Simulation summary

crystal  space group  system  method  remark  result  experiment
rhombohedral Sc2Al2BN5  #160  -  DFT (PBE)  -  unit-cell parameter a 3.161 Å; lattice parameter c 39.30 Å; mass per unit volume 3.293 g/cc; mean nearest-neighbour distance 1.844 Å  -
rhombohedral Ag5NBr2  #166  -  DFT (PBEsol)  -  unit-cell parameter a 4.059 Å; lattice parameter c 33.35 Å; mass per unit volume 7.465 g/cc; mean nearest-neighbour distance 2.511 Å  -
orthorhombic W2MoN3  #38  -  r2SCAN meta-GGA  -  unit-cell parameter a 2.878 Å; b 2.862 Å; lattice parameter c 14.88 Å; mass per unit volume 13.70 g/cc; mean nearest-neighbour distance 2.179 Å; minimum first-shell coordination distance d_min of Mo 2.197 Å  -
VWSSe3  P3m1  +3% biaxial strain in the (0001) plane  PBE+D3(BJ)  -  unit-cell parameter a 3.344 Å; lattice parameter c 12.28 Å; mass per unit volume 7.035 g/cc; mean nearest-neighbour distance 2.487 Å; minimum first-shell coordination distance d_min of S 2.439 Å; maximum distance from S to its first-shell neighbors 2.439 Å  -
rhombohedral Zr2MoRh3  #166  (0001) biaxial strain, ε = +1.5%  DFT (PBE)  -  unit-cell parameter a 5.425 Å; lattice parameter c 12.26 Å; mass per unit volume 9.364 g/cc; mean nearest-neighbour distance 2.704 Å; minimum first-shell coordination distance d_min of Zr 2.964 Å; maximum distance from Zr to its first-shell neighbors 3.272 Å  -
rhombohedral Sn2GeSi5  #160  -  DFT (PBEsol)  -  unit-cell parameter a 4.060 Å; lattice parameter c 79.69 Å; mass per unit volume 3.945 g/cc; mean nearest-neighbour distance 2.423 Å; minimum first-shell coordination distance d_min of Sn 2.532 Å; maximum distance from Sn to its first-shell neighbors 2.644 Å  -
trigonal TiSi3C4  #156  -  DFT-LDA  -  unit-cell parameter a 3.120 Å; lattice parameter c 10.25 Å; mass per unit volume 3.462 g/cc; mean nearest-neighbour distance 1.892 Å; minimum first-shell coordination distance d_min of C 1.855 Å; maximum distance from C to its first-shell neighbors 2.059 Å  -
TaWMo2P4  Amm2  -1% biaxial strain in the (001) plane  r2SCAN meta-GGA  -  unit-cell parameter a 3.220 Å; b 6.373 Å; lattice parameter c 11.39 Å; mass per unit volume 9.673 g/cc; mean nearest-neighbour distance 2.452 Å; minimum first-shell coordination distance d_min of P 2.444 Å  -
monoclinic ZrTiSi2  #11  (100) biaxial strain, ε = +3%  DFT (PBEsol)  -  unit-cell parameter a 5.057 Å; b 3.805 Å; lattice parameter c 6.935 Å; mass per unit volume 4.861 g/cc; mean nearest-neighbour distance 2.561 Å; minimum first-shell coordination distance d_min of Zr 2.651 Å  -
orthorhombic Y3In5N8  #35  (001) biaxial strain, ε = +2.4%  DFT-LDA  -  unit-cell parameter a 6.805 Å; b 9.686 Å; lattice parameter c 6.455 Å; mass per unit volume 7.437 g/cc; mean nearest-neighbour distance 2.321 Å; minimum first-shell coordination distance d_min of N 2.263 Å  -
trigonal Ga3AlN4  #156  ε_[0001] = +1.6%, uniaxial  DFT (PBEsol)  -  unit-cell parameter a 3.154 Å; lattice parameter c 10.45 Å; mass per unit volume 5.390 g/cc; mean nearest-neighbour distance 1.931 Å; minimum first-shell coordination distance d_min of Ga 1.940 Å; maximum distance from Ga to its first-shell neighbors 1.976 Å  -
In2Al2AsSb3  Imm2  at 0.5 GPa  r2SCAN meta-GGA  -  unit-cell parameter a 5.700 Å; b 5.801 Å; lattice parameter c 11.98 Å; mass per unit volume 6.066 g/cc; mean nearest-neighbour distance 2.746 Å  -
Sr3SnTi2O9  Cmmm  -  DFT (PBEsol)  -  unit-cell parameter a 5.584 Å; b 16.76 Å; lattice parameter c 3.962 Å; mass per unit volume 5.564 g/cc; mean nearest-neighbour distance 2.099 Å; minimum first-shell coordination distance d_min of Ti 1.927 Å  -
TaNbAsP  Imm2  -1% biaxial strain in the (001) plane  DFT (PBE)  -  unit-cell parameter a 3.341 Å; b 3.398 Å; lattice parameter c 11.70 Å; mass per unit volume 9.495 g/cc; mean nearest-neighbour distance 2.552 Å; minimum first-shell coordination distance d_min of As 2.597 Å  -
monoclinic La4Y2O9  #12  (100) biaxial strain, ε = -1.5%  r2SCAN meta-GGA  -  unit-cell parameter a 13.89 Å; b 3.791 Å; lattice parameter c 8.841 Å; mass per unit volume 6.391 g/cc; mean nearest-neighbour distance 2.325 Å; minimum first-shell coordination distance d_min of La 2.330 Å  -
orthorhombic Mg3ZnTe4  #65  -  r2SCAN meta-GGA  -  unit-cell parameter a 8.463 Å; b 11.67 Å; lattice parameter c 4.208 Å; mass per unit volume 5.186 g/cc; mean nearest-neighbour distance 2.827 Å; minimum first-shell coordination distance d_min of Te 2.683 Å  -
LaYAl2O6  R32  -  DFT (PBE)  -  unit-cell parameter a 5.362 Å; lattice parameter c 13.00 Å; mass per unit volume 5.813 g/cc; mean nearest-neighbour distance 2.003 Å; minimum first-shell coordination distance d_min of O 1.907 Å; maximum distance from O to its first-shell neighbors 1.932 Å  -
InGa3P3As  Cm  -  DFT (PBEsol)  -  unit-cell parameter a 13.14 Å; b 3.958 Å; lattice parameter c 6.866 Å; mass per unit volume 4.642 g/cc; mean nearest-neighbour distance 2.386 Å; lattice angle β of the conventional cell 99.82 degrees  -
orthorhombic Ba4Ti2PtO10  #64  ε_[010] = +1%, uniaxial  DFT (PBEsol)  -  unit-cell parameter a 5.728 Å; b 13.40 Å; lattice parameter c 12.99 Å; mass per unit volume 6.661 g/cc; mean nearest-neighbour distance 2.113 Å; minimum first-shell coordination distance d_min of O 1.785 Å  Ba4Ti2PtO10 (Cmce): a = 5.77, b = 13.33, c = 13.09 Å (on the paper's own axes)
beta-Si3N4  P63/m  -0.8% biaxial strain in the (11-20) plane  DFT (PBEsol)  -  unit-cell parameter a 7.591 Å; lattice parameter c 2.887 Å; mass per unit volume 3.212 g/cc; mean nearest-neighbour distance 1.730 Å; minimum first-shell coordination distance d_min of N 1.728 Å; maximum distance from N to its first-shell neighbors 1.739 Å  unstrained Si3N4 (β, P63/m): a = 7.606, c = 2.909 Å, density = 3200 kg/m³
alpha-quartz SiO2  #154  ε_[1-100] = -3%, uniaxial  DFT (PBEsol)  -  unit-cell parameter a 4.853 Å; lattice parameter c 5.462 Å; mass per unit volume 2.642 g/cc; mean nearest-neighbour distance 1.620 Å; minimum first-shell coordination distance d_min of Si 1.619 Å; maximum distance from Si to its first-shell neighbors 1.625 Å  unstrained SiO2 (α-quartz, P3121): a = 4.91, c = 5.4 Å; unstrained SiO2 (β-quartz (low-temperature, trigonal), P3121): density = 2.65 g/cm³ (298 K)
Au3Cu2Ag3  P-4m2  +1.5% biaxial strain in the (001) plane  DFT (PBE)  -  unit-cell parameter a 4.100 Å; lattice parameter c 7.901 Å; mass per unit volume 13.02 g/cc; mean nearest-neighbour distance 2.843 Å; minimum first-shell coordination distance d_min of Cu 2.839 Å; maximum distance from Cu to its first-shell neighbors 2.899 Å  -
monoclinic Ru2PtNi  #10  at 6 GPa  DFT (PBE)  -  unit-cell parameter a 4.568 Å; b 2.674 Å; lattice parameter c 4.618 Å; mass per unit volume 14.19 g/cc; mean nearest-neighbour distance 2.647 Å; minimum first-shell coordination distance d_min of Ni 2.647 Å  -
orthorhombic CuCrVO4  #74  -  PBE+U  -  unit-cell parameter a 5.744 Å; b 5.796 Å; lattice parameter c 10.43 Å  -
NaFeTiO4  Pnma  -  PBE+U  -  unit-cell parameter a 9.324 Å; b 3.001 Å; lattice parameter c 11.43 Å  -
trigonal WVS2Se2  #156  -  PBE+D3(BJ)  -  unit-cell parameter a 3.215 Å; lattice parameter c 12.19 Å; mass per unit volume 6.956 g/cc; mean nearest-neighbour distance 2.418 Å; minimum first-shell coordination distance d_min of Se 2.485 Å; maximum distance from Se to its first-shell neighbors 2.533 Å  -
tetragonal TiWO5  #107  at 6 GPa  DFT (PBE)  -  unit-cell parameter a 5.146 Å; lattice parameter c 8.973 Å; mass per unit volume 4.356 g/cc; mean nearest-neighbour distance 1.839 Å  -
orthorhombic ScMnCo  #38  (100) biaxial strain, ε = +2%  DFT (PBE)  doubtful  unit-cell parameter a 8.132 Å; b 4.972 Å; lattice parameter c 8.426 Å; mass per unit volume 6.193 g/cc; mean nearest-neighbour distance 2.556 Å; minimum first-shell coordination distance d_min of Mn 2.346 Å  -
monoclinic TaNbCN  #8  ε_[010] = -3.6%, uniaxial  DFT (PBEsol)  -  unit-cell parameter a 15.80 Å; b 2.910 Å; lattice parameter c 5.473 Å; mass per unit volume 11.87 g/cc; mean nearest-neighbour distance 2.181 Å; minimum first-shell coordination distance d_min of C 2.166 Å  -
monoclinic In2CuSn  #12  at 2 GPa  DFT (PBEsol)  -  unit-cell parameter a 5.639 Å; b 3.296 Å; lattice parameter c 9.436 Å; mass per unit volume 8.100 g/cc; mean nearest-neighbour distance 2.778 Å; minimum first-shell coordination distance d_min of Cu 2.659 Å  -
orthorhombic In3PAs2  #25  (001) biaxial strain, ε = -1%  r2SCAN meta-GGA  -  unit-cell parameter a 4.231 Å; b 12.70 Å; lattice parameter c 6.097 Å; mass per unit volume 5.327 g/cc; mean nearest-neighbour distance 2.590 Å; minimum first-shell coordination distance d_min of P 2.561 Å  -
monoclinic Cr3SnO8  #12  -  DFT (PBEsol)  -  unit-cell parameter a 8.905 Å; b 5.977 Å; lattice parameter c 4.515 Å; mass per unit volume 5.566 g/cc; mean nearest-neighbour distance 1.902 Å; lattice angle β of the conventional cell 90.36 degrees  -